| compound | space group | system | theory | average volume per atom [Å3/atom] | experiment |
|---|---|---|---|---|---|
| Ni<sub>2</sub>PtFe | P2/m | +1.5% biaxial strain in the (010) plane | MACE-MPA-0 (machine-learned potential) | 13 | - |
| Sn<sub>2</sub>SeTe | P4/mmm | +2.25% biaxial strain in the (100) plane | DFT (LDA) | 29 | - |
| NbWCaKO6 | F-43m | - | TPSS | 13 | - |
| Ti<sub>2</sub>GeSi<sub>3</sub> | C2 | - | DFT (r2SCAN) | 14 | - |
| Pb<sub>3</sub>Si<sub>5</sub>C<sub>4</sub> | P3m1 | at 8 GPa | SevenNet-l3i5 (machine-learned potential) | 16 | - |
| TaAl2 | P6222 | - | EAM (force field) | 17 | - |
| hcp rhenium | - | +3% biaxial strain in the (11-20) plane | DFT-PBE | 16 | unstrained Re (P63/mmc): volume 14.71 Å³/atom (diffraction) |
| Na2MgC2O6 | R-3 | at 7.5 GPa | DFT (r2SCAN) | 10 | Na2MgC2O6 (R-3) at ambient pressure: volume 10.54 Å³/atom (diffraction) |
| Mg2SSe | P-4m2 | - | DFT (r2SCAN) | 24 | - |
| β-copper(I) chloride | - | +1.6% uniaxial strain along [1-100] | DFT-PBE | 20 | unstrained CuCl (P63mc): volume 21.25 Å³/atom (diffraction) |
| ZrAl<sub>2</sub>BaO<sub>6</sub> | R32 | - | DFT-PBEsol | 11 | - |
| Sn5SbAs6 | Cm | - | DFT (LDA) | 24 | - |